Calculations on ordered Hf$_{0.25}$Zr$_{0.75}$N (C2/m, monoclinic) with PET-OMat-S (machine-learned potential) yield a shear modulus (Hill average) of 130.3 GPa and a Young's modulus (Hill average) of 331.0 GPa.
Calculations on ordered ZnSn$_{0.25}$Ge$_{0.25}$Si$_{0.5}$N$_{2}$ (P1, triclinic) (ε$_{biax}$ = -1% in the (001) plane) with PBE yield a longest distance from N to its first shell of neighbours of 2.106 Å and a strain normal to the (001) plane of 0.734 %.
Calculations on RhGe (Pm-3m) with r2SCAN yield a formation energy of -0.25 eV/atom. When RhGe (Pnma) is measured, the formation enthalpy is -113.8 kJ/mol (direct synthesis calorimetry).
Calculations on alpha-BeCl$_{2}$ with LDA yield a shear modulus (Hill average) of 7.38 GPa, a Young's modulus (Hill average) of 18.97 GPa and a Poisson's ratio (Hill average) of 0.285.
With AM05, we obtain for Nb$_{2}$S$_{5}$ (Pmmn, orthorhombic) a volume of 27.7 Å³/atom.
With PBEsol, we obtain for AlTaO$_{4}$ (P$\bar{4}$m2, tetragonal) (under 4 GPa) a lattice constant a of 3.371 Å, a lattice constant c of 5.056 Å, a density of 7.860 g/cm³, a mean distance to the nearest neighbour of 1.905 Å and a mean distance from the Al site to its 4 nearest neighbours of 1.903 Å. Measurements on AlTaO4 (alumotantite, Pbcn) at ambient pressure find a density of 7.47 g/cm³.
With r2SCAN, we obtain for EuSrO$_{2}$ (P4/mmm, tetragonal) a net magnetic moment of 1.75 μB/atom.
With PBE+D3(BJ), we obtain for ordered CuS$_{0.8}$Te$_{0.2}$ (Cm, monoclinic) a calculated band gap of 0.00 eV.
With PBEsol, we obtain for TiTaRu$_{2}$ (Fm$\bar{3}$m, cubic) a mean Fermi velocity of 3.550 10⁵ m/s.
With WC, we obtain for Rb$_{2}$AgCrF$_{6}$ (Fm$\bar{3}$m, cubic) a largest spin moment on one atom of 2.393 μB.
Calculations on MgCu$_{2}$ (I4/mmm, tetragonal) with PBE yield a volume of 14.4 Å³/atom. When MgCu2 (Fd-3m) is measured, the volume is 14.42 Å³/atom (diffraction).
Calculations on ordered In$_{0.5}$Sc$_{0.5}$N (P3m1, trigonal) (using the InAlN$_{2}$ cell parameters) with LDA yield a mean electron effective mass of 0.28 m_e.
Calculations on hcp Y (P63/mmc) with PBE yield a volume of 32.8 Å³/atom. As measured, it has a volume of 33.01 Å³/atom (diffraction).
Calculations on ordered Ba$_{0.5}$Sr$_{0.5}$ZrO$_{3}$ (Amm2, orthorhombic) (Amm2 starting geometry) with MACE-MPA-0 (machine-learned potential) yield a lowest optical phonon at the zone centre (negative if imaginary) of -38.89 cm⁻¹.
Calculations on siderite (FeCO$_{3}$) (R$\bar{3}$c, rhombohedral) with PBE yield a density of states within about 0.2 eV of the Fermi level of 0.883 states/eV per atom, a spin polarisation near the Fermi level of -100 % and a largest spin moment on one atom of 3.515 μB. When it is measured, the ordered moment is 5 μB (calcite type, for Fe, neutron diffraction).
Calculations on PbHgSSe (P6$_{3}$mc, hexagonal) with rev-vdW-DF2 yield a volume of 28.9 Å³/atom.
With PBE+D3(BJ), we obtain for BiNbAs2Cl2 (P-6m2) a density of states within about 0.2 eV of the Fermi level of 0.551 states/eV per atom.
Calculations on BaPtGe (P2$_{1}$3, cubic) with PBEsol yield a density of 8.763 g/cm³, a mean distance to the nearest neighbour of 2.687 Å, a lattice constant a of 6.746 Å and a mean distance from the Ge site to its 3 nearest neighbours of 2.429 Å. In experiments on BaPtGe (P213), a = 6.747 Å (chiral cubic, single crystal, 300 K, x-ray diffraction).
Calculations on NaCu$_{2}$ (Fd$\bar{3}$m, cubic) with optB88-vdW yield a Poisson's ratio (Hill average) of 0.270, a longitudinal speed of sound in a polycrystal of 4.675 km/s, a transverse speed of sound in a polycrystal of 2.626 km/s and an elastic Debye temperature of 348.8 K.
Calculations on an ultrathin sheet of SnSe (strained -2% along both in-plane axes) with PW91 yield a mean electron effective mass of 0.10 m_e.
Calculations on Ag5BiS4 (Cmc21) with PBEsol yield a mean electron effective mass of 0.18 m_e.
With LDA, we obtain for β-NiAl (uniaxial strain ∥ [111]: +2%, transverse dimensions constant) a lowest optical phonon at the zone centre (negative if imaginary) of 281.6 cm⁻¹.
With PBEsol, we obtain for Ir5Ni3Ge4 (Pmm2) (at 4 GPa) a volume of 13.2 Å³/atom.
With SCAN, we obtain for InVAs$_{2}$I$_{2}$ (Cm, monoclinic) (remark: doubtful: it includes the strain energy of another functional's geometry) a formation energy of -0.28 eV/atom.
Calculations on ZrSiC$_{2}$ (P$\bar{6}$m2, hexagonal) with rev-vdW-DF2 yield a density of states within about 0.2 eV of the Fermi level of 0.376 states/eV per atom and a mean Fermi velocity of 3.065 10⁵ m/s.
With PBEsol, we obtain for SrHg$_{2}$As$_{2}$ (I4/mmm, tetragonal) a volume of 24.4 Å³/atom.
Calculations on Ga2SiO5 (Pnnm) (+0.5% biaxial strain in the (010) plane) with SevenNet-l3i5+D3(BJ) (machine-learned potential) yield an energy relative to the unstrained cell of 0.440 meV/atom and a mean in-plane stress, positive in tension of 1.180 GPa.
Calculations on ordered ZnSe$_{0.5}$Te$_{0.5}$ (R3m, rhombohedral) with Stillinger-Weber (force field) yield a volume of 25.6 Å³/atom.
With PBEsol, we obtain for half-Heusler NiTiSb a formation energy of -0.54 eV/atom.
With optB88-vdW, we obtain for Pb$_{3}$Sn$_{2}$O$_{7}$ (I4/mmm, tetragonal) a calculated smallest direct gap of 2.017 eV.
Calculations on SrMg$_{4}$Hf (P$\bar{6}$m2, hexagonal) with PBE yield a density of states within about 0.4 eV of the Fermi level of 0.969 states/eV per atom.
Calculations on AgIn (C2/m, monoclinic) (ε$_{biax}$ = +1.5% in the (001) plane) with r2SCAN yield a density of states within about 0.2 eV of the Fermi level of 0.307 states/eV per atom, a mean Fermi velocity of 12.31 10⁵ m/s and a mean in-plane stress, positive in tension of 1.267 GPa.